First-principles data

| Formula | Space group | System | Theory | Volume [Å³ per atom] | experiment |
|---|---|---|---|---|---|
| rock-salt TaC | Fm-3m | -0.8% biaxial strain in the (001) plane | rVV10 | 11 | unstrained TaC (Fm-3m): volume 11.04 Å³/atom (diffraction) |
| Ir₃PtCu | R3m, No. 160 | pressure: 2.5 GPa | SevenNet-l3i5 (machine-learned potential) | 14 | - |